[r²SCAN] HfTiSi2C4 (space group P3m1, trigonal), (0001) plane strained biaxially by +3%: calculated VBM–CBM gap = 1.39 eV
[HSE] cubic perovskite NiAgF3 (remark: doubtful): calculated VBM–CBM gap = 0.00 eV
[HSE06@PBE] h-BN, ε_biax = +2.4% in the (0001) plane, all other strains zero: calculated VBM–CBM gap = 4.58 eV; vs measured: unstrained BN (hexagonal, P63/mmc): band gap = 6.4 eV (approximate)
[WC] TiTaCo6 (space group P4/mmm, tetragonal), (100) plane strained biaxially by +4.5%: calculated VBM–CBM gap = 0.00 eV
[TPSS] WMoSi4 (space group C2/m, monoclinic), (001) plane strained biaxially by +2%: calculated VBM–CBM gap = 0.00 eV
[HSE] HfZrTi2O8 (space group P2, monoclinic): calculated VBM–CBM gap = 4.44 eV
[HSE] AsSbSeTe2, two-dimensional structure: calculated VBM–CBM gap = 1.03 eV
[HSE] C (space group R-3m), +1% biaxial strain in the (0001) plane: calculated VBM–CBM gap = 0.00 eV; vs measured: unstrained C (diamond, Fd-3m): band gap = 5.48 eV (CVD)
[r2SCAN+D3(BJ)-ATM] hawleyite (CdS), (111) plane strained biaxially by -0.75%: calculated VBM–CBM gap = 1.59 eV; vs measured: unstrained CdS (sphalerite, F-43m): band gap = 2.42 eV (298 K)
[GW (G0W0@PBEsol)] wurtzite AlN: calculated VBM–CBM gap = 5.78 eV; vs measured: band gap = 6.0 eV (direct)
[GGA-PBE] WMo3 (space group P2/m), +4.5% uniaxial strain along [100], other dimensions held: calculated VBM–CBM gap = 0.00 eV
[GGA-PBE] GeSi3 (space group P3m1, trigonal), -0.8% [0001] uniaxial strain: calculated VBM–CBM gap = 0.39 eV
[HSE06@PBE] Mg3S2Se (space group P-3m1): calculated VBM–CBM gap = 3.04 eV
[HSE06@PBE] Cd4SeTe3 (space group Pmm2), -4.5% biaxial strain in the (100) plane: calculated VBM–CBM gap = 1.08 eV
[HSE06@PBE] Ag2AlGaTe4 (space group I-4, tetragonal): calculated VBM–CBM gap = 1.50 eV
[GGA-PBEsol] TiNb7N8 (space group P2/m, monoclinic): calculated VBM–CBM gap = 0.00 eV
[AM05] Ag2In (space group P6_3/mmc, hexagonal), at 2.5 GPa: calculated VBM–CBM gap = 0.00 eV
[LDA] MgZnO2 (space group P4/mmm, tetragonal), +1% [100] uniaxial strain: calculated VBM–CBM gap = 1.70 eV; vs measured: Mg0.5Zn0.5O (alloy): band gap = 4.5 eV (film)
[GW (G0W0@PBE)] Al4TeSeS2 (space group Pm, monoclinic): calculated VBM–CBM gap = 2.48 eV
[HSE06@PBE] SnO, two-dimensional structure, with the lattice vectors of PbO: calculated VBM–CBM gap = 3.44 eV
[PBEsol+U] NdMn2Si2 (space group I4/mmm, tetragonal): calculated VBM–CBM gap = 0.00 eV
[HSE06@PBE] SiC (space group P-6m2, hexagonal): calculated VBM–CBM gap = 1.43 eV; vs measured: SiC (phase not stated): band gap = 2.86 eV (298 K, one of two polymorphs)
[RPBE] PbSb2O6-type SrSb2O6 (space group P-31m), -3.6% biaxial strain in the (0001) plane, other dimensions held: calculated VBM–CBM gap = 3.01 eV; vs measured: unstrained SrSb2O6 (P-31m): band gap = 5.0 eV (powder, optical)
[r²SCAN] In2PAs (space group P-4m2, tetragonal): calculated VBM–CBM gap = 0.53 eV